Calculated properties

LDA predicts that AuCu I(110) (6.1-Å-thick slab) has an electron work function of 5.34 eV.

PBE+D3(BJ) gives a sheet of SnO (Pmn21) (3 layers) an ionization energy of 4.96 eV. As measured, SnO (P4/nmm) has an ionisation energy of 4.65 eV (film, p-type, measured in air, photoelectron spectroscopy in air).

revPBE predicts that Sb substituting for Ge (site 3 of 9) in Ge9Si (Cm) (1 in 27) (remark: doubtful: it includes the strain energy of another functional's geometry) has an energy of substitution of 0.78 eV.

PBE gives ordered Sn<sub>0.5</sub>Si<sub>0.5</sub>O<sub>2</sub> (P2, no. 3) a formation enthalpy of -1.98 eV per atom.

PBE gives ordered AlAs<sub>0.75</sub>Sb<sub>0.25</sub> (Pm, no. 6) a unit-cell parameter a of 4.136 Å, a cell parameter along the b axis of 8.288 Å, a lattice constant c of 5.842 Å, a ρ of 3.768 g/cm^3, a mean distance to the closest neighbouring atom of 2.508 Å and an average distance between Sb and its 4 nearest neighbours of 2.646 Å.

PBE gives beta-BaZn<sub>2</sub>As<sub>2</sub>(101) (I4/mmm, no. 139) (11.7-Å-thick slab) a computed bandgap of 0.56 eV. Experiment gives bulk BaZn2As2 (tetragonal ThCr2Si2-type (beta), I4/mmm) a band gap of 0.23 eV (ceramic, four-probe dc conductivity).

PBE+D3(BJ) predicts that a sheet of Sn3SiS8 (C2/m) (1 layer) has a mean distance to the closest neighbouring atom of 2.443 Å, a thickness between the outermost atoms of 3.000 Å, a unit-cell parameter a of 6.171 Å and a cell parameter along the b axis of 7.145 Å.

PBE predicts that ordered Hf<sub>0.5</sub>Ti<sub>0.5</sub>O<sub>2</sub>(100) (I-4m2, no. 119) (5.9-Å-thick slab) has a mean distance to the closest neighbouring atom of 1.901 Å, a height difference between the highest and lowest nuclei in the film of 4.797 Å and a minimum nearest-neighbour distance of 1.753 Å.

PET-MAD-S 1.6 (machine-learned potential) gives Mo substituting for W in ZrTa2WC4 (Cmmm) (1 in 4) an energy of substitution of -0.26 eV.

PBE predicts that a Zn-for-Li substitution in LiGdOS (P4/nmm, no. 129) (ε<sub>biaxial</sub> = -0.5%, strain plane (001) in the ordered-cell basis, Zn doping level 25%) has a unit-cell parameter a of 3.860 Å, a lattice constant c of 8.805 Å, a mean dopant-site bond length (CN = 8) of 2.584 Å and a relative change in mean atomic volume of 1.750 %.

r²SCAN predicts that the (010) surface of Ga5As4Sb (Cm) (6.2 Å film) has an electron affinity of 4.65 eV.

HSEsol gives ordered Ge<sub>1.5</sub>Si<sub>1.5</sub>N<sub>4</sub> (Pm, no. 6) a computed width of the largest electronic gap close to E<sub>F</sub> of 4.678 eV and a computed E<sub>gap</sub> (HOMO-LUMO) of 4.678 eV.